Task: estimate the r²SCAN result for BaFe₈As₄ (I4/m, no. 87).
Answer: maximum sphere-projected spin moment 2.86 μB and energy of the lowest competing magnetic order relative to the lowest altermagnetic order -113 meV per magnetic atom

Q: What does r²SCAN give for WMo₂MnB₄ (Amm2, no. 38)?
A: The average W Bader charge is 0.85 e, the average Mo Bader charge is 0.75 e, the average Mn Bader charge is 0.73 e and the average B Bader charge is -0.77 e.

Experiment gives PbClF (P4/nmm) a band gap of 5.2 eV (single crystal, reflection spectroscopy).
Q: What does HSE give for matlockite (PbClF)?
A: The calculated energy gap is 4.5 eV.

Q: What does r²SCAN give for Ba₂Au₄Ge₃As (P4̄m2, no. 115)?
A: The resistivity × MFP, worst axis is 53.5 ×10⁻¹⁶ Ω m².

Q: What does r²SCAN give for YPtZnGe2 (I-4m2)?
A: The calculated energy gap is 0.0 eV.

Task: estimate the r2SCAN+rVV10 result for Ba₂TiSe₃S (Immm, no. 71).
Answer: N(EF) 0.033 per eV per atom

Task: estimate the r²SCAN result for YbZr2Ru3 (P4/mmm).
Answer: net spin moment 0.0 μB/atom

Q: What does r2SCAN+rVV10 give for GaAl₂Te₃ (C2/m, no. 12)?
A: The in-plane conduction-band effective mass is 0.41 m_0, the electron effective mass for density of states calculations is 1.5 m_0, the Nc at room temperature is 4.6e+19 cm^-3, the energy separation between the two lowest conduction bands is 0.00 eV, the hole effective mass mp* is 0.66 m_0 and the effective hole mass in the layer plane is 0.87 m_0.